Simulation summary

With PBEsol, we obtain for Cu₂Mn₂N [No. 123] a net magnetization of 1.23 μ_B/atom. Calculations on MnLiKCl₆ [No. 149] with PBEsol yield a V/N of 25.6 Å³ per atom. Measurements on ZnTe (P63mc) find a band gap of 2.3 eV (nanostructure, micro-photoluminescence of single nanowires at room temperature). With PBEsol, we obtain for a P substitutional on Te in wurtzite ZnTe [No. 186] (1 in every 18 substituted) a computed width of the largest electronic gap close to EF of 1.329 eV and a computed energy of the lowest unoccupied state relative to the highest occupied state of 0.000 eV. With r2SCAN, we obtain for an As substitutional on Sn in Sn₂Zn₃Pt₂ [No. 194] (1 in every 12 substituted) a unit-cell parameter a of 4.329 angstrom, a c-axis lattice parameter of 15.55 angstrom, a doped-site bond distance d_avg, averaged over the 7 nearest neighbours of 2.769 angstrom and a ΔV/V (per-atom volumes) of -0.612 %. Calculations on MgCa₂Te₃ [No. 71] with PBEsol yield a ΔEf of -1.35 eV/atom. With PET-MAD-S 1.6 (machine-learned potential), we obtain for a neutral Al-on-In antisite in InAl3AsSb3 [Amm2] (32-atom cell, from the pure elements) a formation enthalpy of -0.15 eV. With PBEsol0, we obtain for Bi substituting for Cu in delafossite CuAlO2 [R-3m] (1 in 13) a computed width of the largest electronic gap close to EF of 1.783 eV, a computed energy of the lowest unoccupied state relative to the highest occupied state of 1.783 eV, a total spin magnetic moment of the cell of 2 Bohr magnetons and a maximum spin magnetic moment on a single atom of 0.510 Bohr magnetons. Calculations on Ni₂Y₂Te [No. 187] with HISS yield a density of states N(E) averaged over approximately EF ± 0.4 eV of 0.596 states/eV per atom. Calculations on a (100)-oriented MnCaSb₂ surface [No. 129] (8.6 Å slab) with PBEsol (remark: not the ground state) yield a density of states N(E) averaged over approximately EF ± 0.2 eV of 0.688 states/eV per atom, a near-EF spin polarization of 0.25 % and a maximum spin magnetic moment on a single atom of 2.800 Bohr magnetons. Calculations on a (100)-oriented PoGa₂Se₄ surface [No. 87] (3.8 Å slab) with PBEsol yield a work function Φ of 5.89 eV. Calculations on Sn₂Zn₂Sr [No. 11] with v2-sregTM yield a density of states N(E) averaged over approximately EF ± 0.2 eV of 0.221 states/eV per atom. Calculations on a Te substitutional on Cl in PdSe₆Cl₂ [No. 14] (Te doping level: 12.5%) with rVV10 yield a computed width of the largest electronic gap close to EF of 0.465 eV and a computed energy of the lowest unoccupied state relative to the highest occupied state of 0.082 eV. With WC, we obtain for a slab cut parallel to the (0001) plane of Sn₂V (approximately 7 Å thick, with Ge on the outermost Sn sites) a work function Φ of 4.35 eV. With PBEsol, we obtain for a neutral K monovacancy in VK₂FCl₄ [No. 123] (32-atom supercell, referenced to the pure elements) a formation enthalpy of 3.38 eV. With PBEsol, we obtain for a (010)-oriented Bi₂AsS₂ surface [No. 12] (4.0 Å slab) a computed bandgap energy of 0.90 eV. With HSE06, we obtain for CuGa3AsPTe2 [I212121] a computed bandgap energy of 1.09 eV. Calculations on the (11-20) surface of Rb2NaRhCl6 [P-3m1] (10.4 Å film) with PBEsol yield an E_vac − E_CBM of 4.30 eV. Calculations on WPt2 [Immm] with AM05 yield a density of states N(E) averaged over approximately EF ± 0.4 eV of 0.530 states/eV per atom. Calculations on a C substitutional on B in RuNb₂B₂ [No. 128] (1 in every 16 substituted) with PBEsol yield a density of states N(E) averaged over approximately EF ± 0.4 eV of 0.572 states/eV per atom. With r2SCAN+rVV10, we obtain for a Nb substitutional on Ta in Rh₆MnTa [No. 123] (1 in every 4 substituted) a density of states N(E) averaged over approximately EF ± 0.4 eV of 0.874 states/eV per atom, a near-EF spin polarization of 14.66 %, a total spin magnetic moment of the cell of 14.67 Bohr magnetons and a maximum spin magnetic moment on a single atom of 3.907 Bohr magnetons. Calculations on WPtVMoSe₈ [No. 3] with r2SCAN+rVV10 yield a density of states N(E) averaged over approximately EF ± 0.4 eV of 0.415 states/eV per atom. Calculations on the (100) surface of BaSr3Sb2O [I4mm] (9.9 Å film) with r2SCAN yield a computed minimum direct band gap of 0.546 eV. With PBEsol, we obtain for a (010)-oriented CuAgCs₂O₄ surface [No. 38] (5.2 Å slab) a computed minimum direct band gap of 1.230 eV. With r2SCAN, we obtain for Sn₂Pd₄CaSr [No. 187] a density of states N(E) averaged over approximately EF ± 0.4 eV of 0.474 states/eV per atom.